Calculated properties

Task: estimate the r2SCAN meta-GGA result for cesium rhodium bromide (CsRhBr3) [Pm-3m, No. 221].
Answer: energy of formation -0.99 eV/atom

Task: estimate the r2SCAN meta-GGA result for TiAl3-type Pt3V.
Answer: largest atomic moment 1.36 μB, magnetisation 0.00 T, size of the spin polarisation at Fermi level 0.0 % and lead of parallel spins over the best other order -21 meV per magnetic atom
When Pt3V (I4/mmm) is measured, the saturation moment per atom is 0.025 μB (4.2 K, high-field magnetization to 150 kOe). When Pt3V (phase not stated) is measured, the ordered moment is 1 μB (for V, 1.7 K, atomically ordered).